{"formula": "Zn3W3O8", "sg": "P213", "xc": "DFT-r2SCAN", "bulk elastic modulus [GPa]": 213}
{"formula": "ZnNaF3", "sg": "Pnma", "xc": "DFT-HSE06", "formation energy per atom [eV/atom]": -2.66, "measured": "formation enthalpy -1341 kJ/mol (powder, 298 K, quantitative DTA of the reaction NaF + ZnF2)"}